Simulation summary

formula  space group  system  functional  remark  result  experimental value
orthorhombic VSe5  Cmcm, no. 63  NM calculation  HSE06+D3(BJ)  -  calculated electronic band gap 0.0 eV  -
rhombohedral ScSiO  R-3m, no. 166  -  mBJ  -  calculated min. direct gap 1.438 eV  -
PdSi  Pm-3m  -  PET-OMat-S (machine-learned potential)  -  G_VRH 16.83 GPa; modulus of elasticity (Hill average) 48.85 GPa; energy relative to the Pnma phase 243.8 meV atom⁻¹; νH 0.451; isotropic aggregate VP 4.908 km s⁻¹; transverse sound velocity vt of the polycrystalline aggregate 1.467 km s⁻¹  -
thoreaulite (Ta2SnO6)  -  -  DFT-PBEsol  -  formation energy -2.6 eV per atom  -
Sc3Ni2Cd  P4/mmm  -  DFT-r2SCAN  -  average volume per atom 18 Å^3/atom  -
tetragonal NaZn2AlSe4  I-42m, no. 121  -  DD-PBE0  -  calculated electronic band gap 2.7 eV  -
monoclinic C6H18BGaO  P21/c, no. 14  at p = 1 GPa  HSE06+D3  -  conduction-band effective mass 0.89 m₀  -
tetragonal FeRh2In3  P4/mmm, no. 123  -  DFT-PBEsol  not the ground state  formation energy -0.2 eV per atom  -
tetragonal Au2CdSiS4  I-42m, no. 121  -  DFT-PBEsol  -  conduction-band effective mass 0.08 m₀  -
SrCu2SiTe4  I222  -  WC  -  formation energy -0.4 eV per atom  -
orthorhombic Sn4S3Se  Pmm2, no. 25  using the Pb4S3Se cell parameters  DFT-HSE06  -  calculated electronic band gap 1.2 eV  SnS0.75Se0.25 (alloy, orthorhombic, Pnma): smallest direct gap 1.2 eV (film, UV-Vis transmission)
orthorhombic chlorine  Cmce, no. 64  -  HSE06+D3  -  average volume per atom 31 Å^3/atom  volume 27.89 Å³/atom (55 K, diffraction)